Crystal & Space group & System & Method & Remark & Result & experimental value \\
\hline
monoclinic In$_{7}$N$_{2}$P$_{3}$As$_{2}$ & No. 8 & under biaxial strain of -1% in the (010) plane & DFT (PBEsol) & - & unit cell dimension a 13.14 angstrom; b 4.048 angstrom; lattice constant c 11.82 angstrom; ρ 5.698 g/cm^3; mean NN distance 2.376 angstrom; shortest As nearest-neighbour distance 2.575 angstrom & - \\
Al3BN4 & P3m1 & at 2 GPa & DFT-LDA & - & unit cell dimension a 2.954 angstrom; lattice constant c 9.554 angstrom; ρ 3.399 g/cm^3; mean NN distance 1.740 angstrom; shortest B nearest-neighbour distance 1.505 angstrom; maximum first-shell bond length around boron 1.505 angstrom & - \\
Mn3GaN & Pm-3m & - & DFT (PBE) & - & unit cell dimension a 3.772 angstrom; ρ 7.687 g/cm^3; mean NN distance 2.043 angstrom & a = 3.885 Å (cubic, 298 K) \\
TiSiO4 & P63mc & +0.5% biaxial strain in the (0001) plane & DFT (PBEsol) & - & unit cell dimension a 5.638 angstrom; lattice constant c 9.092 angstrom; ρ 1.857 g/cm^3; mean NN distance 1.663 angstrom; shortest O nearest-neighbour distance 1.636 angstrom; maximum first-shell bond length around oxygen 1.804 angstrom & - \\
trigonal K$_{2}$GeF$_{6}$ & - & +1.5% strain applied along the [0001] axis & DFT (PBEsol) & - & unit cell dimension a 5.615 angstrom; lattice constant c 4.715 angstrom; ρ 3.416 g/cm^3; mean NN distance 2.046 angstrom; shortest Ge nearest-neighbour distance 1.820 angstrom; maximum first-shell bond length around germanium 1.820 angstrom & unstrained K2GeF6 (P-3m1): a = 5.62, c = 4.65 Å (X-ray diffraction), density 3.32 g/cm³ \\
LiAuAgAl & F-43m & - & DFT (PBEsol) & - & unit cell dimension a 6.289 angstrom; ρ 9.047 g/cm^3; mean NN distance 2.723 angstrom & - \\
cubic CaTiO$_{3}$ & - & external pressure of 1.5 GPa & r2SCAN meta-GGA & - & unit cell dimension a 3.849 angstrom; ρ 3.960 g/cm^3; mean NN distance 2.084 angstrom; ⟨d⟩ from the Ti site to its 6 NNs 1.924 angstrom & CaTiO3 (Pnma) at ambient pressure: density 4.02 g/cm³ (ceramic, fired body); CaTiO3 (cubic perovskite, Pm-3m) at ambient pressure: a = 3.897 Å \\
rhombohedral CuScO$_{2}$ & - & - & DFT (PBEsol) & - & unit cell dimension a 3.198 angstrom; lattice constant c 17.05 angstrom; ρ 4.635 g/cm^3; mean NN distance 1.898 angstrom & a = 3.216, c = 17.089 Å (3-layer polytype, diffraction) \\
hexagonal Eu$_{9}$W$_{4}$Pd & No. 194 & - & PBE+U & - & unit cell dimension a 10.23 angstrom; lattice constant c 9.849 angstrom & - \\
trigonal ordered MoS$_{1.5}$Te$_{0.5}$ & No. 156 & -0.75% strain applied along the [0001] axis & PBE+D3(BJ) & - & unit cell dimension a 3.232 angstrom; lattice constant c 12.36 angstrom; ρ 6.173 g/cm^3; mean NN distance 2.457 angstrom; shortest S nearest-neighbour distance 2.396 angstrom; maximum first-shell bond length around sulfur 2.419 angstrom & - \\
HgTe & F-43m & - & DFT (PBEsol) & - & unit cell dimension a 6.510 angstrom; ρ 7.900 g/cm^3; mean NN distance 2.819 angstrom & a = 6.48 Å (diffraction), density 8.2 g/cm³ (300 K) \\
AuScSn2O6 & Pmm2 & at 7.5 GPa & DFT (PBEsol) & - & unit cell dimension a 3.887 angstrom; b 7.991 angstrom; lattice constant c 3.984 angstrom; ρ 7.721 g/cm^3; mean NN distance 2.030 angstrom; shortest Au nearest-neighbour distance 2.264 angstrom & - \\
Y3Sc2InN6 & Cm & +2% biaxial strain in the (001) plane & DFT (PBEsol) & - & unit cell dimension a 14.74 angstrom; b 3.404 angstrom; lattice constant c 6.590 angstrom; ρ 5.746 g/cm^3; mean NN distance 2.303 angstrom; shortest In nearest-neighbour distance 2.301 angstrom & - \\
trigonal In$_{3}$Al$_{3}$PAs$_{5}$ & No. 156 & under biaxial strain of -1.5% in the (0001) plane & DFT-LDA & - & unit cell dimension a 4.042 angstrom; lattice constant c 20.31 angstrom; ρ 4.802 g/cm^3; mean NN distance 2.462 angstrom; shortest In nearest-neighbour distance 2.545 angstrom; maximum first-shell bond length around indium 2.607 angstrom & - \\
orthorhombic Ca$_{2}$V$_{2}$O$_{5}$ & No. 55 & +1.2% strain applied along the [100] axis & DFT (PBE) & not the ground state & unit cell dimension a 5.361 angstrom; b 10.39 angstrom; lattice constant c 3.873 angstrom; ρ 4.032 g/cm^3; mean NN distance 2.031 angstrom; shortest O nearest-neighbour distance 1.930 angstrom & - \\
hexagonal HfNbP$_{2}$ & No. 187 & +1.5% strain applied along the [1-100] axis & DFT (PBEsol) & - & unit cell dimension a 3.628 angstrom; lattice constant c 11.88 angstrom; ρ 8.250 g/cm^3; mean NN distance 2.517 angstrom; shortest P nearest-neighbour distance 2.461 angstrom; maximum first-shell bond length around phosphorus 2.665 angstrom & - \\
tetragonal ordered Hf$_{0.5}$Zr$_{0.5}$O$_{2}$ & No. 115 & - & DFT (PBE) & - & unit cell dimension a 3.609 angstrom; lattice constant c 5.270 angstrom; ρ 8.072 g/cm^3; mean NN distance 2.071 angstrom; shortest Hf nearest-neighbour distance 2.066 angstrom; maximum first-shell bond length around hafnium 2.066 angstrom & - \\
Ta4CN & P31m & -1% biaxial strain in the (0001) plane & DFT (PBEsol) & - & unit cell dimension a 5.259 angstrom; lattice constant c 9.882 angstrom; ρ 15.78 g/cm^3; mean NN distance 2.142 angstrom; shortest N nearest-neighbour distance 2.131 angstrom; maximum first-shell bond length around nitrogen 2.155 angstrom & - \\
orthorhombic Tb$_{2}$PrNi$_{3}$ & No. 62 & - & DFT (PBE) & - & unit cell dimension a 21.38 angstrom; b 4.241 angstrom; lattice constant c 5.506 angstrom & - \\
monoclinic ordered Hf$_{0.5}$Zr$_{1.5}$Cu & No. 10 & - & DFT (PBE) & - & unit cell dimension a 6.046 angstrom; b 4.546 angstrom; lattice constant c 8.840 angstrom; ρ 8.296 g/cm^3; mean NN distance 2.844 angstrom; cell angle beta (conventional cell) 107.4 ° & - \\
rhombohedral ordered ZnS$_{0.6}$Se$_{0.4}$ & No. 160 & external pressure of 1 GPa & DFT (PBEsol) & - & unit cell dimension a 3.845 angstrom; lattice constant c 47.26 angstrom; ρ 4.785 g/cm^3; mean NN distance 2.330 angstrom; shortest S nearest-neighbour distance 2.302 angstrom; maximum first-shell bond length around sulfur 2.335 angstrom & - \\
trigonal Al$_{2}$SSe$_{2}$ & No. 156 & external pressure of 3 GPa & PBE+D3(BJ) & - & unit cell dimension a 3.548 angstrom; lattice constant c 8.727 angstrom; ρ 4.257 g/cm^3; mean NN distance 2.426 angstrom & - \\
monoclinic HfPtSe$_{4}$ & No. 10 & external pressure of 6 GPa & PBE+D3(BJ) & - & unit cell dimension a 5.565 angstrom; b 3.682 angstrom; lattice constant c 5.874 angstrom; ρ 9.527 g/cm^3; mean NN distance 2.557 angstrom; shortest Pt nearest-neighbour distance 2.519 angstrom & - \\
MgS & P63mc & - & DFT (PBE) & - & unit cell dimension a 4.032 angstrom; lattice constant c 19.65 angstrom; ρ 2.030 g/cm^3; mean NN distance 2.464 angstrom & MgS (Fm-3m): density 2.68 g/cm³ (pycnometry) \\
rhombohedral Sb & No. 166 & under biaxial strain of +0.75% in the (0001) plane & DFT (PBEsol) & - & unit cell dimension a 4.357 angstrom; lattice constant c 10.95 angstrom; ρ 6.738 g/cm^3; mean NN distance 2.942 angstrom; shortest Sb nearest-neighbour distance 2.942 angstrom; maximum first-shell bond length around antimony 3.293 angstrom & unstrained Sb (alpha (grey), rhombohedral, R-3m): density 6.68 g/cm³ (298 K); unstrained Sb (trigonal, R-3m): a = 4.307, c = 11.273 Å \\
orthorhombic K$_{2}$NiAs$_{2}$ & No. 63 & under biaxial strain of -1.2% in the (100) plane & DFT-LDA & - & unit cell dimension a 6.480 angstrom; b 13.36 angstrom; lattice constant c 5.547 angstrom; ρ 3.965 g/cm^3; mean NN distance 2.669 angstrom; shortest K nearest-neighbour distance 3.097 angstrom & K2NiAs2 (Cmcm): a = 6.606, b = 13.867, c = 5.745 Å (diffraction, on the paper's own axes) \\
Be2Zn3S3Se2 & R3m & -2.25% biaxial strain in the (0001) plane & DFT (PBEsol) & - & unit cell dimension a 3.636 angstrom; lattice constant c 46.57 angstrom; ρ 4.375 g/cm^3; mean NN distance 2.242 angstrom; shortest S nearest-neighbour distance 2.188 angstrom; maximum first-shell bond length around sulfur 2.311 angstrom & - \\
zinc blende InAs & - & - & DFT (PBE) & - & unit cell dimension a 6.173 angstrom; ρ 5.357 g/cm^3; mean NN distance 2.673 angstrom; shortest In nearest-neighbour distance 2.673 angstrom; maximum first-shell bond length around indium 2.673 angstrom & a = 6.05 Å (single crystal, 300 K), density 5.66 g/cm³ (given as specific gravity) \\
Li4NH & I41/a & - & DFT (PBE) & - & unit cell dimension a 4.843 angstrom; lattice constant c 9.886 angstrom; ρ 1.225 g/cm^3; mean NN distance 1.934 angstrom & a = 4.886, c = 9.918 Å (tetragonal low-temperature phase, 298 K, powder XRD) \\
6H-SiC & - & under biaxial strain of +2% in the (0001) plane & DFT (PBEsol) & - & unit cell dimension a 3.142 angstrom; lattice constant c 15.05 angstrom; ρ 3.104 g/cm^3; mean NN distance 1.895 angstrom; shortest Si nearest-neighbour distance 1.893 angstrom; maximum first-shell bond length around silicon 1.917 angstrom & unstrained SiC (6H, P63mc): a = 3.073, c = 15.079 Å; unstrained SiC (α (6H), P63mc): density 3.2 g/cm³ \\
monoclinic Pb$_{2}$ZrGeN$_{4}$ & No. 8 & under biaxial strain of -2% in the (100) plane & DFT (PBEsol) & - & unit cell dimension a 9.727 angstrom; b 5.810 angstrom; lattice constant c 5.300 angstrom; ρ 8.292 g/cm^3; mean NN distance 2.001 angstrom; shortest N nearest-neighbour distance 1.829 angstrom & - \\
tetragonal MnFeCo$_{3}$Ni$_{3}$ & No. 115 & - & DFT (PBEsol) & - & unit cell dimension a 3.511 angstrom; lattice constant c 6.906 angstrom; ρ 9.044 g/cm^3; mean NN distance 2.448 angstrom & - \\